| Crystal | Symmetry | System | experimental value | Functional | Computed band gap [eV] |
|---|---|---|---|---|---|
| Al2Ga2GeO8 | No. 12 | +1% [001] uniaxial strain | - | PBE | 2.9 |
| ordered GeS0.5Se0.5 | No. 31 | (010)-plane biaxial strain: +2.4%, cell clamped out of plane | unstrained GeS0.5Se0.5 (alloy, Pnma): band gap 1.28 eV (optical absorption) | HSE06@PBE | 1.6 |